DFT results

Task: estimate the rVV10 result for In2SiS3 (P-1).
Answer: B0 20 GPa

Q: What does HISS give for the (11-20) surface of CoNiSn4 (R-3m) (8.7 Å film) (remark: doubtful: it includes the strain energy of another functional's geometry)?
A: The E_surf is 1.0 J/m2.

Task: estimate the DFT (r2SCAN) result for the (11-20) surface of Ni2AuSn4 (R-3m) (10.5 Å film).
Answer: ⟨dNN⟩ 2.588 Å, z_max − z_min of the slab's atomic positions 8.807 Å and smallest interatomic separation 2.508 Å

Task: estimate the DFT-PBEsol result for LaPtGa2 (Cmcm) (remark: without LO-TO splitting).
Answer: highest phonon wavenumber at q = 0 (without LO–TO splitting) 228 cm-1

Task: estimate the TASK result for a (11-20) slab of CaAuSb (P63mc) (9.3 Å film).
Answer: electron affinity 2.6 eV

Q: What does r2SCAN+SOC give for a neutral Vac_Cu center (next to 4 Ag and 8 Cu) in IrAgCu6 (P4/mmm) (32-atom cell, from the pure elements) (remark: doubtful: it includes the strain energy of another functional's geometry)?
A: The formation energy E_f is 0.8 eV.

Task: estimate the DFT (r2SCAN) result for a (110) slab of Ag3Cu7 (P4/mmm) (8.0 Å film).
Answer: work function Φ 4.6 eV

Task: estimate the hybrid DFT (HSE06) result for AlIn (Pmma).
Answer: average DOS within approximately ±0.4 eV of the Fermi level 0.411 states/eV per atom

Task: estimate the evGW0@r2SCAN result for Ba6ZrO8 (I4/mmm).
Answer: computed width of the largest electronic gap close to EF 3.831 eV and computed HOMO-LUMO gap 3.831 eV

Task: estimate the hybrid DFT (HSE06) result for the (11-20) surface of Sr4HgPb2 (R-3m) (8.5 Å film).
Answer: computed smallest valence-to-conduction band gap at the same k-point 0.155 eV

Task: estimate the hybrid DFT (HSE06) result for O substituting for S in Ga2S2Te (I41md) (1 in 16).
Answer: computed width of the largest electronic gap close to EF 2.934 eV and computed HOMO-LUMO gap 2.934 eV

Q: What does vdW-DF2 give for a neutral Vac_Ca center in Ca2ZnSn (P4/mmm) (32-atom cell)?
A: The average DOS within approximately ±0.4 eV of the Fermi level is 0.418 states/eV per atom.

Task: estimate the DFT (LDA) result for Ba2Sr3SnS6 (C2) (remark: doubtful: it includes the strain energy of another functional's geometry).
Answer: E_f -2.1 eV per atom

Task: estimate the HISS result for a (010) slab of LiFeAl2O6 (C2/m) (16.8 Å film) (remark: not the ground state).
Answer: computed E_gap 3.0 eV

Task: estimate the DFT (LDA) result for WRh8 (I4/mmm).
Answer: average DOS within approximately ±0.2 eV of the Fermi level 0.990 states/eV per atom

As measured, undoped BiSI (Pnma) has a band gap of 1.63 eV (band-edge photoluminescence peak at room temperature).
Q: What does HSE06@PBE give for a neutral Bi vacancy in demicheleite-(I) (BiSI) (Pnma) (24-atom cell)?
A: The computed width of the largest electronic gap close to EF is 0.958 eV, the computed HOMO-LUMO gap is 0.499 eV, the total spin moment ms of the cell is 1 μB and the maximum local spin moment is 0.120 μB.

Task: estimate the DFT (r2SCAN) result for a neutral Vac_Pd center in SrPdZnGa2 (I-4m2) (25-atom cell).
Answer: mean radial shift ⟨Δr⟩ of the defect's first neighbours (negative if inward) 0.002 Å and largest displacement magnitude among host-lattice atoms 0.234 Å

Task: estimate the SOGGA result for a (110) thin film of Y2CuGa (about 7 Å thick).
Answer: average DOS within approximately ±0.2 eV of the Fermi level 0.737 states/eV per atom

Task: estimate the BEEF-vdW result for Ra2YOsO6 (Fm-3m) (remark: not the ground state).
Answer: maximum local spin moment 2.019 μB

Experiment gives FeVO4 (P-1) an optical gap of 2.1 eV and an ordered moment of 4.51 μB (for Fe, the largest of three sites, along the ellipse's major axis, at 2 K, by neutron diffraction).
Q: What does hybrid DFT (HSE06) give for FeVO4 (Imma)?
A: The computed width of the largest electronic gap close to EF is 2.958 eV, the computed HOMO-LUMO gap is 2.958 eV and the maximum local spin moment is 4.182 μB.

Q: What does DFT-PBEsol give for a S_P center in CeRu2P2 (I4/mmm) (1 in 10)?
A: The average DOS within approximately ±0.4 eV of the Fermi level is 1.489 states/eV per atom.

Q: What does hybrid DFT (HSE06) give for the (10-10) surface of MgScGa (P-62m) (18.1 Å film)?
A: The work function Φ is 3.6 eV.

Q: What does SOGGA give for the (11-20) surface of CuFeSb (R3m) (8.1 Å film) (remark: doubtful: it includes the strain energy of another functional's geometry)?
A: The E_surf is 1.4 J/m2.

Q: What does DFT (r2SCAN) give for Ti3Fe2Cu (P4/mmm) (remark: doubtful: two programs disagree under PBEsol)?
A: The refractive index n (λ = 589 nm) is 4.141 and the extinction coefficient k at 193 nm is 2.309.